DFT results

| crystal | space group | system | theory | remark | result | experiment |
|---|---|---|---|---|---|---|
| CaMgO2 | #166 | - | DFT-PBEsol | - | calculated widest gap near the Fermi level 4.316 eV; calculated gap between filled and empty levels 4.316 eV | - |
| ZnMnS2 | #123 | - | DFT (LDA) | - | magnetic moment 1.00 μB per atom | - |
| ordered Hf0.5Zr0.5As | #187 | P dopant on an As site (P_As) (next to 6 Zr), 1/16 substitution | DFT-PBE | - | density of states within about 0.4 eV of the Fermi level 0.345 states/eV per atom | - |
| Zr4TiN5 | R-3m | - | MACE-MPA-0 (machine-learned potential) | - | formation energy -1.72 eV per atom | - |
| AlBN2 | #156 | (11-20) facet, 5.7 Å thick film | DFT-PBEsol | - | ionization energy 5.13 eV | - |
| γ-indium monoselenide | #160 | - | r2SCAN+D4 | - | hole mass (harmonic mean over directions) 0.191 m_e | hole mass 0.17 m_e (gamma-rhombohedral, along c, quoted measured value from earlier work) |
| AlInO3 | #12 | (001) facet, 5.9 Å thick film | PBE+D3(BJ) | - | calculated band gap 1.03 eV | - |
| ordered Cd0.75Zn0.25Te0.25S0.25Se0.5 | #8 | - | MACE-MPA-0+D3(BJ) (machine-learned potential) | - | shear modulus (Hill average) 14.20 GPa; Young's modulus (Hill average) 38.89 GPa; highest zone-centre vibration of the computed cell 264.1 cm⁻¹; energy of mixing from Cd3ZnS2Se2 and Cd3ZnTe2Se2 in the Cmm2 structure 11.57 meV/atom | - |
| Si2WGeO8 | I-42m | - | DFT (LDA) | doubtful: it includes the strain energy of another functional's geometry | formation energy -2.15 eV per atom | - |
| Co3IrSi4 | #146 | Fe dopant on an Ir site (Fe_Ir), 1/4 substitution | DFT-PBEsol | - | substitution energy 0.00 eV | - |
| Ge | Cmcm | - | DFT-HSE06 | doubtful: the step to a band edge, which was taken from another method's bands, may not hold here | calculated band gap 0.00 eV | - |
| MnWAs | #129 | - | DFT-PBEsol | - | density of states within about 0.2 eV of the Fermi level 1.001 states/eV per atom | - |
| WTaN2 | #44 | - | DFT-PBE | - | volume 10.6 Å³ per atom | - |
| LiNaSiH6 | #216 | (110) facet, 5.0 Å thick film | rSCAN | - | electron affinity 2.56 eV | - |
| hcp Ag | P63/mmc | (11-20) surface, 7.2 Å film | DFT-PBEsol | - | mean distance to the nearest neighbour 2.769 Å; distance between the film's outermost nuclei 5.540 Å; shortest distance between two atoms 2.769 Å | - |
| In5BN6 | #157 | Sn dopant on an In site (Sn_In) (site 2 of 2), 1/15 substitution | DFT-PBEsol | doubtful: it includes the strain energy of another functional's geometry | substitution energy 0.52 eV | - |
| CuBiSeO | #129 | (100) facet, 5.9 Å thick film | DFT-PBE | - | surface energy 0.46 J/m² | - |
| 2H-aluminum nitride | - | (10-10) facet, 8.1 Å thick film | RPBE | - | electron affinity 2.89 eV | AlN (P63mc): electron affinity 1.9 eV |
| In3P2As | #156 | (11-20) facet, 4.2 Å thick film | HSE06@PBE | - | electron affinity 3.33 eV | - |
| cobalt aluminide | #166 | (11-20) facet, 9.4 Å thick film | DFT (LDA) | - | magnetic moment 0.33 μB per atom | - |
| HfGeO4 | I41/a | (001) surface, 5.3 Å film | DFT (LDA) | doubtful: it includes the strain energy of another functional's geometry | surface energy 1.51 J/m² | - |
| ZrSn2S6 | - | P substituting for S (next to 1 Sn and 2 Zr) in a sheet, 16.7% P | DFT-PBEsol | doubtful | work function 6.04 eV | - |
| LiCd3 | Pm-3m | - | DFT-PBE | doubtful | density of states within about 0.4 eV of the Fermi level 0.349 states/eV per atom | - |
| BiIn2 | #194 | - | DFT (LDA) | - | lattice constant a 5.406 Å; lattice constant c 6.377 Å | a = 5.496, c = 6.579 Å (C7) |